DFT results

We ran r2SCAN+D3(BJ) on AuNCO (Cmcm) and found that its computed smallest direct gap is 1.738 eV.
We ran GGA-PBEsol on AlTiSr2O6 (Fm-3m) and found that its bulk modulus is 173 GPa.
We ran r²SCAN on Na6S2Se (I4/mmm) (remark: without LO-TO splitting) and found that its highest zone-center phonon is 265 cm⁻¹.
When Na6B2AsP3 (R3) is calculated with r²SCAN, the volume is 23.0 Å³ per atom.
When B4N2AsP (Pm) (under 1.5 GPa pressure) is calculated with GFN1-xTB (tight binding), the volume is 9.1 Å³ per atom.
When Ag3NO3S (R3c) is calculated with HSE, the formation energy is -0.39 eV per atom.
We ran PET-OMat-S (machine-learned potential) on CdMgLa2 (P4/mmm) and found that its formation energy is -0.23 eV per atom.
Experiment gives N2 (Pa-3) an optical gap of 8.5 eV (film, 6 K, VUV absorption). We ran HSE06+D3(BJ) on nitrogen (C2/c) (under 8 GPa pressure) and found that its computed band gap is 8.45 eV.
When PtTiSi (F-43m) is calculated with GGA-PBEsol, the bulk modulus is 180 GPa.
We ran MACE-MPA-0 (machine-learned potential) on scheelite-type hafnium orthosilicate (I4_1/a) ((110) biaxial strain, ε_∥ = +2.4%, ε_⊥ = 0) and found that its energy relative to the unstrained cell is 16.49 meV/atom and its mean in-plane stress, positive in tension is 10.38 GPa.
When GaCaBa (P-1) is calculated with BEEF-vdW, the volume is 36.5 Å³ per atom.
We ran WC on Pt4Si3Ge (Pm) (-3% uniaxial strain along [001]) and found that its density of states within about 0.2 eV of the Fermi level is 0.238 states/eV per atom.
When Al2TeSe4 (I4/m) is calculated with HSE, the computed smallest direct gap is 2.638 eV.
We ran rSCAN on IrAsTe (Pmn2_1) (biaxially strained by -2% in the (100) plane) and found that its volume is 20.2 Å³ per atom.
We ran LAK on CaGeO2S (P4mm) and found that its computed smallest direct gap is 0.837 eV.
We ran r²SCAN on Cu8PtNi (P4/m) (biaxially strained by +1.6% in the (001) plane) (remark: without LO-TO splitting) and found that its highest zone-center phonon is 251 cm⁻¹.